DFT results

Formula	Space group	System	observed	Theory	Remark	Volume per atom [Å³/atom]
AlAu2Cu9	P-3m1, trigonal	-	-	MACE-MPA-0 (machine-learned potential)	-	13
RbClF2	R-3m, rhombohedral	-	-	SevenNet-l3i5 (machine-learned potential)	doubtful: it relaxed to a cell whose proportions differ from the given one's by over 8%	24
CaRuPdIn	F-43m	-	-	PET-OMat-S (machine-learned potential)	-	19
Ga3Al2BN6	P3m1, trigonal	-	-	r2SCAN	-	10
HfNiP	P-6m2	-2.4% biaxial strain in the (0001) plane	-	HSE06	-	14
ordered Mg0.25Cd0.25Zn0.5S	I-42m, tetragonal	uniaxial strain ε = +0.75% along [110]	-	rMS-RPBEl	-	22
ThNBr	P4/nmm, tetragonal	-	-	PET-OMat-S (machine-learned potential)	doubtful: it relaxed to a cell whose proportions differ from the given one's by over 8%	25
MgYIn2O	P4/mmm, tetragonal	-	-	MACE-MPA-0 (machine-learned potential)	-	23
RhBr3	C2/m, monoclinic	-	-	HSE06+D3	-	27
In2GaP2As	P3m1, trigonal	-	-	PBEsol	-	25
Sb2S2Te	C2/m	-	-	vdW-DF2	-	31
CaMnF6	R-3	-3% uniaxial strain along [0001]	-	SevenNet-l3i5 (machine-learned potential)	-	16
KTaO3	Pm-3m	+2% uniaxial strain along [111]	unstrained KTaO3 (Pm-3m): volume 12.69 Å³/atom (298 K, diffraction)	r2SCAN	-	13
CGeSi3	R3m, rhombohedral	-	-	r2SCAN	-	16
CsNaTe	P4/nmm	-	-	HSE06	-	41
NaMg2AlS4	I-42m	-	-	rSCAN	-	23
Ba2ZnO2Cl2	C2/m, monoclinic	-	-	SevenNet-l3i5 (machine-learned potential)	-	25
Cd2Hg4STe5	P3m1, trigonal	-	-	PET-OMAD-S (machine-learned potential)	-	33
ordered GaSe0.75S0.25	P63mc, hexagonal	+1.2% isotropic strain within the (0001) plane	-	HSE06+D3(BJ)	-	23
Ti5Al2	C2/m	at 3 GPa	-	LDA	-	15
Ta2IrCo3	R-3m, rhombohedral	-	-	r2SCAN	doubtful: the cells may be in different spin or electronic states, so their differences needn't come from the stated change	14
Cu2ZnSnS4	I-4	-	volume 20.02 Å³/atom (293 K, diffraction)	BEEF-vdW	-	21
CdZn2S3	P3m1, trigonal	+1.6% isotropic strain within the (11-20) plane	-	LDA	-	20
HgTe	F-43m, cubic	-2.4% isotropic strain within the (001) plane	unstrained HgTe (F-43m): volume 33.70 Å³/atom (diffraction)	PET-MAD-S 1.6+D3(BJ) (machine-learned potential)	-	34
SrCa2NAs	P4/mmm, tetragonal	-	-	PET-MAD-S 1.6+D3(BJ) (machine-learned potential)	-	23
In6N5As	P31m, trigonal	-	-	PBEsol	-	17
ZnO	F-43m, cubic	-	ZnO (P63mc): volume 11.90 Å³/atom (298 K, diffraction)	PET-OMat-S+D3(BJ) (machine-learned potential)	-	12
In2GaAsSb2	P3m1, trigonal	-	-	PBEsol+D3(BJ)	-	29
IrO2	P42/mnm, tetragonal	-	volume 10.68 Å³/atom (diffraction)	HSE06	-	10
K2CdTiO4	I-4, tetragonal	-	-	PBEsol	-	17
PbS2	I4/mcm	-	-	BEEF-vdW	-	25
CsKHgO2	I4mm, tetragonal	-	-	SevenNet-l3i5+D3(BJ) (machine-learned potential)	-	25